When Ag4WO5 (C2/m) is calculated with HSE, the computed band-gap energy is 2.51 eV.
When W3Pb (Pm-3n) is calculated with r²SCAN, the computed band-gap energy is 0.00 eV.
We ran r²SCAN on MgAuAs (Pnma) and found that its computed band-gap energy is 0.00 eV.
Measurements on Mg3SbN (Pm-3m) find a smallest direct gap of 1.3 eV (film, 295 K, optical absorption onset). When Mg3SbN (P63/mmc) is calculated with HSE, the computed band-gap energy is 0.45 eV.
We ran an optimally tuned hybrid with spin-orbit coupling on Li5AsO (P2_1/m) and found that its computed band-gap energy is 2.62 eV.
We ran r2SCAN+rVV10 on Bi2SbSe5 (P2/m) and found that its computed band-gap energy is 0.00 eV.
When CuHgPCl (I4_1/amd) is calculated with r2SCAN+rVV10, the computed band-gap energy is 0.68 eV.
We ran HSE06 with spin-orbit coupling on PoTeSe (Cmc21) and found that its computed band-gap energy is 0.32 eV.
We ran r²SCAN on SiO (silicon monoxide) (C2) and found that its computed band-gap energy is 0.92 eV.
We ran r2SCAN+U+rVV10 on CrSnSeO4 (P1) and found that its computed band-gap energy is 1.51 eV.
We ran HSE on LiMn6O12 (P2/m) and found that its computed band-gap energy is 0.70 eV.
We ran r2SCANh on FeMo3O6 (Pc) and found that its computed band-gap energy is 0.61 eV.
When K4(CN)2S (Pbam) is calculated with HSE, the computed band-gap energy is 3.65 eV.
We ran r2SCAN+U on Ni7Fe22O40 (C2) and found that its computed band-gap energy is 1.70 eV.
We ran r²SCAN on Mg7Si2Sb2 (Cmm2) and found that its computed band-gap energy is 0.49 eV.
When Mg3Zn2O5 (Cmcm) is calculated with r²SCAN, the computed band-gap energy is 2.37 eV.
We ran r²SCAN on Nb3Mn3ZnSi2 (P-62m) and found that its computed band-gap energy is 0.00 eV.
We ran r2SCAN+rVV10 on Y2IrSe5 (Cm) and found that its computed band-gap energy is 0.00 eV.
When Al3B (R-3m) is calculated with r²SCAN, the computed band-gap energy is 0.00 eV.
We ran DD-RSH-CAM with spin-orbit coupling on BaCl2 (barium chloride) (P6_3/mmc) and found that its computed band-gap energy is 6.42 eV.
We ran r2SCAN+U on Sr2ZnCoO4 (P2_1/m) and found that its computed band-gap energy is 2.47 eV.
When CaFe2ScN3 (R3m) is calculated with r²SCAN, the computed band-gap energy is 0.00 eV.
We ran HSE on Li3As (lithium arsenide) (P6_3/mmc) and found that its computed band-gap energy is 1.17 eV.
We ran r2SCAN+U on Li2Mn2(SO4)3 (Pbcn) and found that its computed band-gap energy is 5.18 eV.
We ran r²SCAN on Au2RuO5 (Amm2) and found that its computed band-gap energy is 0.00 eV.
Experimentally, LiCl (Fm-3m) has a band gap of 9.4 eV. When LiCl (lithium chloride) (P4_2/mnm) is calculated with PBE0, the computed band-gap energy is 8.01 eV.
When V2MoO5 (C2/c) is calculated with HSE, the computed band-gap energy is 1.47 eV.
When ScFeAl2 (Cmcm) is calculated with r²SCAN, the computed band-gap energy is 0.00 eV.
When AgZnAs (F-43m) is calculated with HSE, the computed band-gap energy is 0.00 eV.
When Sb2SiS6 (Pnn2) is calculated with r2SCAN+rVV10, the computed band-gap energy is 1.85 eV.
We ran r2SCAN+rVV10 on MgMoF8 (P2/c) and found that its computed band-gap energy is 1.81 eV.
We ran r²SCAN on Ca2Y2O5 (P21/m) and found that its computed band-gap energy is 3.98 eV.